Computed values

compound & symmetry & case & functional & remark & result & expt. \\
\hline
WMo$_{2}$Cr(1 1 0) surface & P4/mmm, #123 & film 6.5 angstroms in thickness & DFT-PBEsol & - & density of states N(E) averaged over approximately E$_{F}$ ± 0.2 eV 0.982 states/eV per atom & - \\
Ru$_{2}$CoAl$_{2}$(0 0 1) surface & I4/mmm, #139 & film 14.0 angstroms in thickness & DFT-HSE06 & - & density of states N(E) averaged over approximately E$_{F}$ ± 0.2 eV 0.136 states/eV per atom; spin polarization ratio near the Fermi energy 74.33 %; highest spin moment of any atom 2.459 μB & - \\
TiNb2Mo3 & Amm2 & - & vdW-DF3-opt2 & - & density of states N(E) averaged over approximately E$_{F}$ ± 0.2 eV 0.993 states/eV per atom & - \\
V$_{3}$W$_{3}$N$_{4}$(1 1 0) surface & P4mm, #99 & film 8.2 angstroms in thickness & DFT-HSE06 & - & density of states N(E) averaged over approximately E$_{F}$ ± 0.2 eV 0.472 states/eV per atom & - \\
V4GeSiN2 & P-6m2 & (11-20) surface, 5.9 Å film & HSE12s & - & density of states N(E) averaged over approximately E$_{F}$ ± 0.2 eV 0.514 states/eV per atom & - \\
ZrCu$_{2}$Ga(10-10) surface & P6$_{3}$/mmc, #194 & film 10.8 angstroms in thickness & DFT-HSE06 & - & density of states N(E) averaged over approximately E$_{F}$ ± 0.2 eV 0.310 states/eV per atom & - \\
Mn3N2 & R-3c & - & MS-B86bl & - & density of states N(E) averaged over approximately E$_{F}$ ± 0.2 eV 0.871 states/eV per atom; spin polarization ratio near the Fermi energy 37.50 %; highest spin moment of any atom 2.804 μB & Mn3N2 (I4/mmm): ordered moment = 3.4 μB (for Mn, 11 K, neutron powder diffraction) \\
Zr6C2N & P42/mnm & (110) surface, 7.7 Å film & DFT-HSE06 & - & density of states N(E) averaged over approximately E$_{F}$ ± 0.2 eV 0.638 states/eV per atom & - \\
CrCo$_{5}$(0 1 0) surface & Cm, #8 & film 7.4 angstroms in thickness & DFT-PBEsol & doubtful & density of states N(E) averaged over approximately E$_{F}$ ± 0.2 eV 1.330 states/eV per atom & - \\
Mg3ZnAl & C2/m & (100) surface, 10.4 Å film & DFT-r2SCAN & - & density of states N(E) averaged over approximately E$_{F}$ ± 0.2 eV 0.311 states/eV per atom & - \\
YNi2CuGa4 & R-3m & (10-10) surface, 5.8 Å film & DFT-r2SCAN & - & density of states N(E) averaged over approximately E$_{F}$ ± 0.2 eV 0.417 states/eV per atom & - \\
WRu$_{5}$Al$_{4}$ & P4/mmm, #123 & - & mBEEF & - & density of states N(E) averaged over approximately E$_{F}$ ± 0.2 eV 0.712 states/eV per atom & - \\